Compound; Space group; System; Functional; Remark; Result; experiment
Ta2WCN2; #156; -; optB88-vdW; -; DOS within ~0.2 eV of E_F 0.115 states/eV per atom; -
copper(II) oxide (CuO); #131; -; PBEsol; -; mean atomic volume 11 Å^3/atom; CuO (C2/c): volume = 9.85 Å³/atom (diffraction)
Ba2Sn; #62; -; revPBE+D3(BJ); doubtful: the gap is so narrow that the bands may be crossed or inverted; calculated E_g^dir 0.024 eV; -
CoTi2P2Cl2; #8; -; PET-OMat-S (machine-learned potential); -; "Voigt–Reuss–Hill shear modulus 23.70 GPa; E_Hill 57.94 GPa; Poisson's ratio from the Hill-averaged bulk and shear moduli 0.222; speed of sound (longitudinal, polycrystalline) 4.270 km s⁻¹; v_t (polycrystal) 2.552 km s⁻¹; θ_D from the mean sound velocity 316.6 K"; -
cubic STO; -; -; PBE; -; calculated band gap E_g 1.9 eV; band gap = 3.2 eV (bulk)
CuGaS2; R3m; -; PBE; -; ΔE_f -0.4 eV atom⁻¹; -
GeSb2Te4; I-4m2; at 0.5 GPa; PBEsol; -; mean atomic volume 30 Å^3/atom; -
Li4AuInSn2; R-3m; -; PET-MAD-S 1.6 (machine-learned potential); -; "elastic stiffness constant C11 89.05 GPa; elastic stiffness constant C12 27.48 GPa; elastic stiffness constant C13 13.40 GPa; elastic stiffness constant C33 101.7 GPa; elastic stiffness constant C44 9.42 GPa"; -
ReIrCu2As6; #148; under 4 GPa; LDA; -; DOS within ~0.2 eV of E_F 0.610 states/eV per atom; -
K2ClBr; #166; -1.5% axial strain in the [11-20] direction; SevenNet-l3i5+D3(BJ) (machine-learned potential); without LO-TO splitting; ω_max(Γ) 148 cm-1; -
PbCdSe2; #166; +3% biaxial strain in (0001), no Poisson relaxation; r²SCAN; -; "hole eff. mass (directional harmonic avg.) 0.389 m_0; energy relative to the unstrained structure 18.25 meV atom⁻¹; mean in-plane stress σ_∥ (positive = tensile) 3.505 GPa"; -
ScBi2FeO6; #146; biaxially strained by +2.4% in the (0001) plane; PBEsol; -; mean atomic volume 13 Å^3/atom; -
calcium nitride fluoride (Ca2NF); #164; -; PBE+D3(BJ); -; CBM effective mass 0.38 m_0; -
platinum silicide (PtSi); #198; -; PET-OMat-S (machine-learned potential); -; ΔE_f -0.4 eV atom⁻¹; PtSi (Pnma): formation enthalpy = -120 kJ/mol (298.15 K)
Cu3Au3Sn2; #187; -; optB86b-vdW; doubtful: it includes the strain energy of another functional's geometry; ΔE_f 0.0 eV atom⁻¹; -
Pd2Ni3; #166; -; MACE-MPA-0 (machine-learned potential); -; ΔE_f 0.1 eV atom⁻¹; -
Al5P2As3; Imm2; -; PBEsol; -; calculated band gap E_g 1.2 eV; -
CsKGe2Br6; Pm; on the lattice of CsRbGe2Br6; r²SCAN+D3(BJ); doubtful; hole eff. mass (directional harmonic avg.) 2.616 m_0; -
RuAl2; Fddd; +1% uniaxial strain along [100]; r²SCAN; -; "energy relative to the unstrained structure 1.350 meV atom⁻¹; σ (uniaxial, tension positive) 3.248 GPa"; -
NbTeF2; #123; biaxially strained by +3.6% in the (001) plane; PBEsol; without LO-TO splitting; ω_max(Γ) 376 cm-1; -
HfW2NbC4; #25; -; MACE-MPA-0 (machine-learned potential); -; mean atomic volume 11 Å^3/atom; -
Li3CoNi4O8; #12; -; PBE+U; -; mean atomic volume 9 Å^3/atom; -
CuAl3; #221; -; LDA; -; "DOS within ~0.2 eV of E_F 0.340 states/eV per atom; average v_F 12.46 10⁵ m/s; Voigt–Reuss–Hill shear modulus 39.31 GPa; E_Hill 105.0 GPa; ΔE relative to C2/m 19.42 meV atom⁻¹; Poisson's ratio from the Hill-averaged bulk and shear moduli 0.335"; -
α-Ti; P63/mmc; +2.25% uniaxial strain along [0001], other dimensions held; EAM (force field); -; "energy relative to the unstrained structure 4.648 meV atom⁻¹; σ (uniaxial, tension positive) 3.526 GPa"; -